First-principles data

BeCd2HgTe4 in Pm, -1.5% biaxial strain in the (010) plane by PBE => lattice constant a 6.332 Å, lattice constant b 4.541 Å, lattice constant c 8.886 Å, density 6.141 g/cm³, mean distance to the nearest neighbour 2.648 Å, shortest distance from Hg to its first shell of neighbours 2.832 Å
yttrium orthoborate (YBO$_3$) in Pm-3m, cubic by PBEsol => calculated smallest direct gap 3.682 eV
niobium monophosphide (NbP) in P6$_3$/mmc, hexagonal by PET-OMAD-S (machine-learned potential) => bulk modulus 179 GPa [measured: NbP (I41md): bulk modulus = 207 GPa (synchrotron XRD in a diamond anvil cell)]
ZnPdSr2Si6 in Cm, No. 8, at 10 GPa by PBE => volume 17 Å³ per atom
thiospinel CuTi2S4 in Fd-3m by LDA => volume 17 Å³ per atom [measured: volume = 17.89 Å³/atom (293 K, diffraction)]
tin(IV) oxide (SnO$_2$) in P3$_1$21, trigonal by PBE => static dielectric constant 8 [measured: SnO2 (P42/mnm): static permittivity = 9 (ceramic)]
GeSi$_2$O$_6$ in C222, orthorhombic, ε = +1% along [001], all other strain components zero by PBE => mean electron effective mass 0.54 electron masses
Ge$_4$S$_3$Se$_5$ in C2, monoclinic, -1% (001) biaxial strain by r2SCAN => calculated band gap 2.1 eV
GeSi$_3$ in P-4m2, tetragonal by HSE06 => calculated smallest direct gap 1.232 eV
Mg$_{16}$Sc$_6$Co$_7$ in Fm-3m, cubic by PBE => net magnetic moment 0.0 μB per atom
ZrRuB in P-62m, hexagonal by PBEsol => density 8.649 g/cm³, mean distance to the nearest neighbour 2.404 Å, lattice constant a 6.507 Å, lattice constant c 3.190 Å, mean distance from the Zr site to its 11 nearest neighbours 2.689 Å
TaSi$_4$C$_5$ in R3m, rhombohedral, lattice fixed to that of GeSi$_4$C$_5$ by LDA => mean distance to the nearest neighbour 1.871 Å, mean distance from the Ta site to its 4 nearest neighbours 2.022 Å
TiPtSi$_2$ in Pmmm, orthorhombic by PET-OMAD-S (machine-learned potential) (remark: doubtful: it relaxed to a cell whose proportions differ from the given one's by over 8%) => formation energy -0.7 eV per atom
hafnium zirconate (HfZrO$_4$) in P-4m2, tetragonal by MACE-MPA-0+D3(BJ) (machine-learned potential) => volume 11 Å³ per atom
Ca$_2$OsH$_6$ in Fm-3m, cubic, -1% (110) biaxial strain by PBEsol => density 5.101 g/cm³, mean distance to the nearest neighbour 1.889 Å, shortest distance from Ca to its first shell of neighbours 2.502 Å, longest distance from Ca to its first shell of neighbours 2.542 Å, strain normal to the (110) plane 0.596 %
In$_5$P$_2$As$_2$Sb in I-4m2, tetragonal by PET-OMAD-S (machine-learned potential) => formation energy -0.2 eV per atom